First-principles data

Formula & Symmetry & System & Method & Remark & Result & experimental value \\
\hline
Mg5LaAg4 & P4/mmm & - & DFT-HSE06 & doubtful: it includes the strain energy of another functional's geometry & E$_f$ -0.20 eV/atom & - \\
Ir$_3$Rh(100) & I4/mmm, No. 139 & t$_{film}$ = 3.8 Å & DFT-PBEsol & - & E$_{surf}$ 3.18 J m-2 & - \\
Mn$_4$Ir$_2$Rh$_4$Pt$_2$AlGa$_3$ & Fmm2, No. 42 & - & WC & doubtful: it includes the strain energy of another functional's geometry & ΔH$_{mix}$ relative to Mn$_2$IrRh$_2$PtAl$_2$ (P-4m2) and Mn$_2$IrRh$_2$PtGa$_2$ (P-4m2) -0.694 meV/atom & - \\
Ti2ZnAl & P4/mmm & neutral Ti-on-Al antisite, 32-atom cell, from the pure elements & OFR2 & doubtful: it includes the strain energy of another functional's geometry & defect formation enthalpy ΔH$_f$ 1.02 eV & - \\
Ti$_2$NbMn$_3$ & P4/mmm, No. 123 & neutral Nb vacancy (V$_{\mathrm{Nb}}$), 24-atom supercell, elemental reference states & DFT-PBEsol & - & defect formation enthalpy ΔH$_f$ 4.38 eV & - \\
Nb$_3$Ir & Pm-3n, No. 223 & substitutional Co impurity at the Ir site (Co$_{\mathrm{Ir}}$), sublattice concentration 1/8 & DFT-r2SCAN & - & unit cell dimension a 5.139 Å; mean dopant-site bond length (CN = 12) 2.853 Å; volumetric strain based on volume per atom -0.589 % & - \\
YSbS3 & P21/m & (010) surface, 12.2 Å film & DFT-HSE06 & - & ionisation energy 5.40 eV & - \\
TiSiGe & Fdd2, No. 43 & - & DFT-r2SCAN & - & unit cell dimension a 4.911 Å; lattice parameter b 8.642 Å; c-axis lattice parameter 8.424 Å & - \\
α-PbCl2-type manganese difluoride & - & neutral F vacancy (V$_{\mathrm{F}}$) (3-fold site), supercell of 24 atoms & DFT-HSE06 & not the ground state & calculated largest E$_g$ near the Fermi energy 2.800 eV; calculated highest occupied to lowest unoccupied eigenvalue gap 0.788 eV; total magnetization of the cell 39 μB; maximum spin magnetic moment on a single atom 4.664 μB & undoped MnF2 (rutile, P42/mnm): band gap = 9.0 eV \\
Al$_3$P$_2$As & P-4m2, No. 115 & neutral Al-on-As antisite defect (Al$_{\mathrm{As}}$), supercell of 48 atoms & DFT (LDA) & doubtful & total magnetization of the cell 0.389 μB; maximum spin magnetic moment on a single atom 0.042 μB & - \\
HfPt$_2$NiSi$_4$ & Pm, No. 6 & substitutional Ge impurity at the Si site (Ge$_{\mathrm{Si}}$) (next to 2 Ni), sublattice concentration 1/16 & DFT-HSE06 & - & substitutional energy 0.38 eV & - \\
TaPt3Se6Te2 & P3m1 & - & r2SCAN+rVV10 & - & D(E) averaged from about 0.4 eV below to about 0.4 eV above E$_F$ 0.343 states/eV per atom & - \\
Cu$_{13}$Zn$_3$ & P-6m2, No. 187 & substitutional Cd impurity at the Zn site (Cd$_{\mathrm{Zn}}$) (site 2 of 2), sublattice concentration 1/9 & r2SCAN+SOC & - & D(E) averaged from about 0.4 eV below to about 0.4 eV above E$_F$ 0.273 states/eV per atom & - \\
Sr$_3$IrN$_3$ & P6$_3$/m, No. 176 & - & r2SCAN+D3(BJ) & - & average volume per atom 19.1 Å3/atom & - \\
TaMoCo$_5$Pt & P1, No. 1 & - & DFT-PBEsol & - & average volume per atom 12.0 Å3/atom & - \\
V$_4$W$_3$Mn & P4/mmm, No. 123 & - & DFT-PBEsol & - & second-order elastic constant C$_{33}$ 441.6 GPa; second-order elastic constant C$_{44}$ 72.85 GPa; polycrystalline Poisson's ratio ν (Hill average) 0.343; aggregate compressional wave velocity V$_P$ 5.561 km/s; polycrystalline transverse sound velocity 2.718 km/s; θ$_D$^el 381.3 K & - \\
V$_4$Ru$_4$Ni$_5$(100) & I4/m, No. 87 & t$_{film}$ = 9.2 Å & DFT-HSE06 & doubtful: it includes the strain energy of another functional's geometry & E$_{surf}$ 2.98 J m-2 & - \\
AlZrTaO$_6$(100) & P4$_2$nm, No. 102 & t$_{film}$ = 4.7 Å & DFT-PBEsol & - & E$_{surf}$ 1.17 J m-2 & - \\
ScNiC$_2$ & P4/nmm, No. 129 & - & DFT-r2SCAN & - & calculated band gap E$_g$ 0.00 eV & - \\
YScCu2O4 & P-3m1 & Ni substituting for Cu, 1 in 8 & B1WC & - & calculated highest occupied to lowest unoccupied eigenvalue gap 2.858 eV; total magnetization of the cell 1 μB; maximum spin magnetic moment on a single atom 0.957 μB & - \\
Sr3SeTeS & C2/m, monoclinic & - & DFT-HSE06 & - & hole eff. mass (directional harmonic avg.) 0.425 mₑ; ΔH$_{mix}$ relative to Sr$_3$SeTe$_2$ (P-3m1) and Sr$_3$SeS$_2$ (P-3m1) 39.27 meV/atom & - \\
In7GaSe6S2 & Pm & Cl substituting for S (site 2 of 2), 1 in 4 & DFT (LDA) & doubtful: it includes the strain energy of another functional's geometry & substitutional energy 0.45 eV & - \\
YVGe(100) & P4/nmm, No. 129 & t$_{film}$ = 9.6 Å & DFT-PBEsol & - & total magnetic moment per atom 0.00 μ_B/atom & - \\
RuIrCo & I4mm & Pd substituting for Ru, 1 in 9 & DFT-r2SCAN & - & unit cell dimension a 2.679 Å; c-axis lattice parameter 10.87 Å; mean dopant-site bond length (CN = 12) 2.682 Å; volumetric strain based on volume per atom 0.616 % & - \\
CrCuMn$_2$O$_4$F$_4$ & Immm, No. 71 & - & BEEF-vdW & doubtful: it includes the strain energy of another functional's geometry & ΔH$_{mix}$ relative to CuMnO$_2$F$_2$ (Cmmm) and CrMnO$_2$F$_2$ (Cmmm) 8.013 meV/atom & - \\
cubic zirconium vanadate & Pa-3, No. 205 & substitutional H impurity at the O site (H$_{\mathrm{O}}$) (next to 1 V), sublattice concentration 1/28 & r2SCAN+D3(BJ)-ATM & - & total magnetization of the cell 1 μB; maximum spin magnetic moment on a single atom 0.662 μB & - \\
Au$_5$Ag$_2$Cu(100) & I4/mmm, No. 139 & t$_{film}$ = 8.0 Å & HISS & doubtful & E$_{vac}$ − E$_F$ 4.54 eV & - \\
MoRh$_2$Cu & I4/mmm, No. 139 & neutral Mo vacancy (V$_{\mathrm{Mo}}$), supercell of 32 atoms & DFT-r2SCAN & - & mean outward displacement of first-shell atoms from the defect site -0.016 Å; maximum host-atom displacement 0.044 Å & - \\
La$_2$Cu$_3$PtGe$_4$ & P-4m2, No. 115 & neutral La vacancy (V$_{\mathrm{La}}$), 30-atom supercell, elemental reference states & r2SCAN+D3(BJ) & - & defect formation enthalpy ΔH$_f$ 5.14 eV & - \\
Ga$_6$P$_3$As$_2$Sb & Pm, No. 6 & - & TASK & - & calculated largest E$_g$ near the Fermi energy 1.234 eV; calculated highest occupied to lowest unoccupied eigenvalue gap 1.234 eV & - \\
cadmium(II) oxide (CdO) & I4/m, No. 87 & - & PBEsol+D3(BJ) & - & E$_f$ -0.93 eV/atom & CdO (NaCl structure, Fm-3m): formation enthalpy = -61 kcal/mol, or -1.32 eV/atom \\
yttrium tantalate (YTaO$_4$) & Pmn2$_1$, No. 31 & (100)-oriented surface, t$_{film}$ = 7.1 Å & DFT-HSE06 & - & calculated minimum direct band gap 4.946 eV & bulk YTaO4 (C2/c): band gap = 5.0 eV (transmittance) \\